First-principles data

intermetallic Fe3CoMn3 (space group Cm, monoclinic) by MEAM (force field) -> volume per atom 11.9 Å^3/atom
cadmium iron oxide CdFeO2 (space group P4/mmm, tetragonal) by MACE-MPA-0 (machine-learned potential) -> volume per atom 12.7 Å^3/atom
GeSiCSn (space group Cm, monoclinic) by r²SCAN -> volume per atom 18.3 Å^3/atom
GeSiN2O (space group Cc, monoclinic) by GGA-PBEsol -> volume per atom 12.9 Å^3/atom
lithium nickel gallium oxide Li2Ni3GaO6 (space group C2, monoclinic) by PBE+U -> volume per atom 9.1 Å^3/atom
Nb2CP (space group P63/mmc, hexagonal) by r²SCAN -> volume per atom 13.7 Å^3/atom
α-cristobalite SiO2 (space group P41212), at 4 GPa by Tersoff (force field) -> volume per atom 14.0 Å^3/atom; vs observed: SiO2 (P41212) at ambient pressure: volume = 14.27 Å³/atom (296 K, diffraction)
CuSbC2O6 (space group R-3, rhombohedral) by PET-MAD-S 1.6 (machine-learned potential) -> volume per atom 11.2 Å^3/atom
hafnium titanium tantalum silicide HfTiTa2Si4 (space group Pmm2, orthorhombic) by GGA-PBE -> volume per atom 16.3 Å^3/atom
Mo3Co (space group P4/mmm) by PET-OMat-S (machine-learned potential) -> volume per atom 14.7 Å^3/atom
t-Te by PET-OMAD-S (machine-learned potential) -> volume per atom 31.8 Å^3/atom; vs observed: volume = 33.77 Å³/atom (diffraction)
SiSn (space group P63mc), started as P63mc (form 2) by GFN1-xTB (tight binding) -> volume per atom 27.5 Å^3/atom
CGeSi14 (space group P-4m2, tetragonal) by GGA-PBEsol -> volume per atom 18.7 Å^3/atom
indium aluminum phosphide InAlP2 (space group P-4m2, tetragonal), -1% [001] uniaxial strain by PET-MAD-S 1.6 (machine-learned potential) -> volume per atom 22.9 Å^3/atom
SnGe3O8 (space group Cmmm, orthorhombic), -3% [001] uniaxial strain by PET-MAD-S 1.6 (machine-learned potential) -> volume per atom 9.9 Å^3/atom
SnSiGe2 (space group Cm, monoclinic), +2% [100] uniaxial strain by GGA-PBE -> volume per atom 26.2 Å^3/atom